| Formula | Space group | Case | Method | Calculated energy band gap [eV] | measured |
|---|---|---|---|---|---|
| Sc6Co2NiPt3 | I4mm | - | PBEsol | 0.00 | - |
| Pt₈NiPd | P4/m, #83 | -1.6% biaxial strain in the (001) plane | HSEsol | 0.00 | - |
| Nb₂CSTe | Cm, #8 | - | rVV10 | 0.00 | - |
| Hf₃NbCN₃ | I4mm, #107 | - | HSE06 | 0.00 | - |
| PbMgSSe | P4̄m2, #115 | on the lattice of CdMgSSe | MGGAC | 0.46 | - |
| Cs2PbSe2O8 | R-3m | - | evGW0@PBEsol | 6.13 | - |
| ordered Sr₀.₅Ba₀.₅Br | R3̄m, #166 | - | LDA | 0.00 | - |
| zirconium(IV) sulfide | P6₃mc, #186 | +2.4% uniaxial strain along [0001] | HSE06+D3 | 1.96 | unstrained ZrS2 (P-3m1): band gap 1.78 eV (single crystal, optical absorption) |
| CuIn | P6₃/mmc, #194 | -1.5% uniaxial strain along [1-100] | HSE06 | 0.00 | - |
| Pd₃O₈ | R3̄, #148 | - | HSE06 | 0.00 | - |
| YPd₂As₂ | P3̄m1, #164 | - | HISS+SOC | 0.00 | - |
| h-boron nitride | P6₃/mmc, #194 | +1% uniaxial strain along [11-20] | HSE06 | 5.45 | unstrained BN (hexagonal, P63/mmc): band gap 6.4 eV (approximate) |
| Lu2AsTe | R3m | - | r2SCAN+SOC | 0.00 | - |
| Ga₃NPAs | P3m1, #156 | at 15 GPa | HSE06 | 0.00 | - |
| MgCdSe2 | R3m | -3.6% uniaxial strain along [0001], other dimensions held | mTASK | 3.24 | - |
| Fr₂MoAgCl₆ | Fm3̄m, #225 | - | optPBE-vdW | 0.84 | - |